First-principles data

trigonal GaSc2F9 (P-3m1), -2.4% uniaxial strain along [0001] by hybrid DFT (HSE06) → average volume per atom 15 Å³ per atom
C7H12Cl6N6O6 (C2), at 2 GPa by vdW-DF-cx → average volume per atom 10 Å³ per atom; vs experiment: C7H12Cl6N6O6 (C2) at ambient pressure: volume = 12.30 Å³/atom (295 K, diffraction)
cubic molybdenum hexafluoride (MoF6) (Im-3m), at 6 GPa by HSE06+D3 → average volume per atom 15 Å³ per atom; vs experiment: MoF6 (Pnma) at ambient pressure: volume = 14.16 Å³/atom (diffraction)
rhombohedral TaNi2ScO6 (R3) by DFT (r2SCAN) → average volume per atom 11 Å³ per atom
FeF4 (I-42m) by rVV10 (remark: doubtful: two programs disagree under rVV10) → average volume per atom 13 Å³ per atom
Y2ScZn6Al6 (Fmmm) by DFT (PBEsol) → average volume per atom 18 Å³ per atom
orthorhombic InPd2Pt3 (Fddd), -1% biaxial strain in the (001) plane by DFT (r2SCAN) → average volume per atom 16 Å³ per atom
CO2 (Cmce) by DFT-LDA → average volume per atom 12 Å³ per atom; vs experiment: CO2 (Pa-3): volume = 14.82 Å³/atom (150 K, diffraction)
A15 trivanadium silicide, +0.75% uniaxial strain along [111] by PET-OMAD-S (machine-learned potential) → average volume per atom 13 Å³ per atom; vs experiment: unstrained V3Si (Pm-3n): volume = 13.24 Å³/atom (diffraction)
InBrF (C2/m) by PET-OMat-S+D3(BJ) (machine-learned potential) → average volume per atom 26 Å³ per atom
trigonal Al6N2P3As (P3m1), at 8 GPa by MACE-MPA-0+D3(BJ) (machine-learned potential) → average volume per atom 16 Å³ per atom
cubic SnMg2Se4 (Fd-3m), -0.8% biaxial strain in the (001) plane by DFT (PBEsol) → average volume per atom 24 Å³ per atom
orthorhombic Ga2In2SbTe3 (Imm2) by PET-OMat-S (machine-learned potential) → average volume per atom 28 Å³ per atom
triclinic C7H6N4Te (P-1) by rVV10 → average volume per atom 11 Å³ per atom
RuCoNi2 (Imm2) by DFT (PBEsol) → average volume per atom 11 Å³ per atom
orthorhombic PdVTa4 (Amm2), +2% uniaxial strain along [100] by DFT (r2SCAN) → average volume per atom 17 Å³ per atom
KIrSe2 (P-3m1) by SevenNet-0 (machine-learned potential) → average volume per atom 24 Å³ per atom
cubic perovskite cesium magnesium fluoride, started as I4/mcm by DFT (PBEsol) → average volume per atom 15 Å³ per atom
Cs3In3Sb2 (R-3m) by PET-MAD-S 1.6 (machine-learned potential) → average volume per atom 39 Å³ per atom
Nb10Sn7 (P-31m) by DFT (PBEsol) → average volume per atom 19 Å³ per atom
CuAgIrBr6 (R3), +2.4% biaxial strain in the (0001) plane by r²SCAN+D3(BJ)-ATM → average volume per atom 26 Å³ per atom
orthorhombic Co4Nb3Ge4 (Immm) by DFT (PBEsol) → average volume per atom 14 Å³ per atom
orthorhombic W3Zr (Immm) by EAM (force field) → average volume per atom 17 Å³ per atom
rhombohedral CuHg6 (R-3m) by DFT (r2SCAN) → average volume per atom 23 Å³ per atom